Calculations on ordered Ge0.5Si2.5N4 in No. 6 with GFN1-xTB (tight binding) yield a theoretical direct gap E_g,dir of 4.119 eV.

Calculations on AgInAsCl in No. 24 (+2% (001) biaxial strain) with r2SCAN+D3(BJ) yield a theoretical direct gap E_g,dir of 0.733 eV.

With PBEsol, we obtain for the sodium lithium lutetium oxide NaLiLu2O4 in No. 119 (remark: doubtful) a theoretical direct gap E_g,dir of 4.525 eV.

With HSE06, we obtain for B5P3As2 in No. 160 (uniaxially strained by -3% along [0001]) a theoretical direct gap E_g,dir of 3.446 eV.

Calculations on CaMg2Bi2 in P-3m1 with HSE06 yield a theoretical direct gap E_g,dir of 1.088 eV.

Calculations on Zn2HfSiO6 in P21/c with LAK yield a theoretical direct gap E_g,dir of 4.334 eV.

Calculations on the yttrium gallium aluminum nitride YGaAl2N4 in No. 47 (at the lattice parameters of YScAl2N4) with HSE03 yield a theoretical direct gap E_g,dir of 2.460 eV.

Calculations on In2BAlN4 in No. 82 with HSE06 yield a theoretical direct gap E_g,dir of 2.646 eV.

Calculations on InBN2 in Cm with HSE06@PBE yield a theoretical direct gap E_g,dir of 1.859 eV.

With HSE06@PBE, we obtain for the hafnium tin oxide HfSnO4 in No. 123 (under 4 GPa pressure) a theoretical direct gap E_g,dir of 2.640 eV.

With HSE06, we obtain for the lead titanium tin oxide Pb2TiSnO6 in No. 123 a theoretical direct gap E_g,dir of 3.094 eV.

With r2SCAN+D3(BJ), we obtain for MgCdPI in No. 156 (-1% (0001) biaxial strain) a theoretical direct gap E_g,dir of 0.834 eV.

Calculations on HfSSe in No. 164 with B3LYP yield a theoretical direct gap E_g,dir of 2.090 eV.

Calculations on muriate of potash (under 4 GPa pressure) with r2SCAN yield a theoretical direct gap E_g,dir of 6.398 eV. In the lab, KCl (NaCl structure, Fm-3m) at ambient pressure shows a band gap of 8.5 eV (approximate value).

With HSE06, we obtain for Mg5Zn2Se7 in Immm a theoretical direct gap E_g,dir of 1.480 eV.

Calculations on ordered W0.5Mo0.5O3 in No. 103 (+1% biaxial strain parallel to (001), zero out-of-plane strain) with HSE06@PBE yield a theoretical direct gap E_g,dir of 2.303 eV.

Calculations on NaLiTaNbO6 in No. 146 (+1.2% (0001) biaxial strain) with HSE06@PBE yield a theoretical direct gap E_g,dir of 5.052 eV.

Calculations on gallium(II) telluride in No. 160 with HSE06@PBE yield a theoretical direct gap E_g,dir of 0.888 eV. Experimentally, GaTe (P63/mmc) has a smallest direct gap of 1.45 eV (film, optical transmission).

Calculations on alpha-tin(II) selenide (+2.4% biaxial strain parallel to (100), zero out-of-plane strain) with PBE0@PBE (remark: doubtful: the step to a band edge, which was taken from another method's bands, may not hold here) yield a theoretical direct gap E_g,dir of 1.950 eV. In the lab, unstrained SnSe (Pnma) shows a smallest direct gap of 1.3 eV.

With GW (G0W0 from PBE), we obtain for Ga4Se3S in P3m1 a theoretical direct gap E_g,dir of 1.840 eV.

Calculations on aluminium arsenide (strained +2.25% in shear between [110] and [001]) with GW (G0W0 from PBE) yield a theoretical direct gap E_g,dir of 2.596 eV. In experiments on unstrained AlAs (F-43m), the smallest direct gap is 3.02 eV (300 K).

With PBE0@PBE, we obtain for gallium(III) arsenide (-2% (001) biaxial strain) a theoretical direct gap E_g,dir of 1.546 eV. Experimentally, unstrained GaAs (cubic, F-43m) has a band gap of 1.4 eV (298 K).

Calculations on TlGaTe2 in I4/mcm with GW (G0W0 from PBE) yield a theoretical direct gap E_g,dir of 1.099 eV.

With PBE+U, we obtain for LuCrO3 in R-3c a theoretical direct gap E_g,dir of 3.067 eV.